CeRhIn5 (P4/mmm): theory against experiment

### Lattice constant c
| source | value | notes |
|---|---|---|
| HSE06+D3 | 7.446 Å | calculated |
| DFT-PBE | 7.563 Å | calculated |
| DFT (LDA) | 7.354 Å | calculated |
| MS2 | 7.475 Å | calculated |
| optB88-vdW | 7.574 Å | calculated |
| revTPSS | 7.431 Å | calculated |
| LAK | 7.702 Å | calculated |
| DFT-HSE06 | 7.593 Å | calculated |
| DFT-PBEsol | 7.431 Å | calculated |
| PBE0 | 7.574 Å | calculated |
| vdW-DF2 | 7.867 Å | calculated |
| DFT-r2SCAN | 7.53 Å | calculated |
| BLYP | 7.764 Å | calculated |
| AM05 | 7.431 Å | calculated |
| experiment | 7.521 Å | tetragonal HoCoGa5-type, single crystal, 1.9 K, single-crystal neutron diffraction |
| experiment | 7.544 Å | single crystal, single-crystal X-ray diffraction |
| experiment | 7.542 Å | tetragonal |

### Bulk modulus
| source | value | notes |
|---|---|---|
| BLYP | 51.9 GPa | calculated |
| r²SCAN+rVV10 | 78.5 GPa | calculated |
| AM05 | 80.1 GPa | calculated |
| r²SCAN, Reuss's bound at 300 K | 69.7 GPa | calculated |
| PET-OMat, Reuss's bound at 300 K, on a structure that the potential relaxed and DFT didn't | 63.3 GPa | calculated |
| optB88-vdW | 69 GPa | calculated |
| DFT (LDA) | 89.1 GPa | calculated |
| vdW-DF2 | 45.8 GPa | calculated |
| revPBE+D3 | 78.9 GPa | calculated |
| DFT-PBEsol | 81.9 GPa | calculated |
| LAK | 61 GPa | calculated |
| r²SCAN+D4 | 76.9 GPa | calculated |
| PBEsol, Reuss's bound at 300 K, on the crystal relaxed again in that | 75.5 GPa | calculated |
| experiment | 78.2 GPa | tetragonal HoCoGa5 type, powder, 10 K, high-pressure x-ray diffraction |
| experiment | 82.5 GPa | tetragonal HoCoGa5 type, single crystal, 300 K, resonant ultrasound spectroscopy |
| experiment | 78.4 GPa | tetragonal HoCoGa5 type, powder, 295 K, high-pressure x-ray diffraction |

### C66
| source | value | notes |
|---|---|---|
| LAK | 35.9 GPa | calculated |
| DFT (LDA) | 43 GPa | calculated |
| DFT-PBEsol | 41.7 GPa | calculated |
| vdW-DF2 | 24.8 GPa | calculated |
| revPBE+D3 | 43.2 GPa | calculated |
| r²SCAN+rVV10 | 41.4 GPa | calculated |
| optB88-vdW | 36.1 GPa | calculated |
| BLYP | 27.8 GPa | calculated |
| r²SCAN+D4 | 40.6 GPa | calculated |
| AM05 | 42.2 GPa | calculated |
| experiment | 41.8 GPa | tetragonal HoCoGa5 type, single crystal, 300 K, resonant ultrasound spectroscopy |